{"compound": "MgZnSe2", "system": "(11-20) film, about 8 Å thick ({110} on the underlying cubic axes), with O for the outermost Se", "method": "GGA-PBEsol", "conduction band minimum below the vacuum level [eV]": 3.72}
{"compound": "Li2GaAlO4", "space_group": "C2/m", "system": "(010) surface, 5.7 Å film", "method": "HSE06@PBE", "conduction band minimum below the vacuum level [eV]": 2.69}
{"compound": "gamma-indium monoselenide", "space_group": "R3m", "system": "2D slab, 3L", "observed": "InSe (layered, R3m): electron affinity = 4.45 eV (few layers)", "method": "PBE+D3(BJ)", "conduction band minimum below the vacuum level [eV]": 4.71}
{"compound": "SnGeSe4", "system": "sheet", "method": "GGA-PBE", "conduction band minimum below the vacuum level [eV]": 5.45}
{"compound": "SrPbCl4", "space_group": "R-3m", "system": "(11-20) surface, 10.0 Å film", "method": "GGA-PBE", "conduction band minimum below the vacuum level [eV]": 2.72}
{"compound": "(1 0 0) In3P2Sb surface", "space_group": "Imm2", "system": "film 8.6 angstroms in thickness", "method": "HSE", "conduction band minimum below the vacuum level [eV]": 3.55}
{"compound": "Sn3SSe2", "space_group": "P-3m1", "system": "(10-10) surface, 10.8 Å film", "method": "HSE", "conduction band minimum below the vacuum level [eV]": 4.11}
{"compound": "(11-20) LiNbO3-type lithium tantalate surface", "system": "film 5.1 angstroms in thickness", "method": "GGA-PBE", "conduction band minimum below the vacuum level [eV]": 2.35}
{"compound": "(1 0 0) orthorhombic AIS surface", "system": "film 10.5 angstroms in thickness", "method": "r²SCAN+rVV10", "conduction band minimum below the vacuum level [eV]": 4.76}
{"compound": "silver(I) chloride", "system": "(001) slab, roughly 11 angstroms thick", "method": "LDA", "conduction band minimum below the vacuum level [eV]": 4.90}
{"compound": "MoSe4W", "space_group": "Pmma", "system": "2D slab, 1-layer-thick film", "method": "optB88-vdW", "conduction band minimum below the vacuum level [eV]": 3.91}
{"compound": "NaBiF4", "space_group": "R-3m", "system": "(11-20) surface, 4.1 Å film", "method": "GGA-PBEsol", "conduction band minimum below the vacuum level [eV]": 2.53}
{"compound": "SSeSn", "space_group": "P6_3mc", "system": "2D slab, 2L", "method": "MS2", "remark": "doubtful", "conduction band minimum below the vacuum level [eV]": 5.48}
{"compound": "(11-20) AlN2Sc surface", "space_group": "P3m1", "system": "film 10.0 angstroms in thickness", "method": "SCAN", "conduction band minimum below the vacuum level [eV]": 1.86}
{"compound": "Ge4H", "system": "2D slab", "method": "r²SCAN", "conduction band minimum below the vacuum level [eV]": 4.29}
{"compound": "Cl2LaN2Nb", "space_group": "R3m", "system": "2D slab, 1-layer-thick film", "method": "optB88-vdW", "remark": "doubtful", "conduction band minimum below the vacuum level [eV]": 5.64}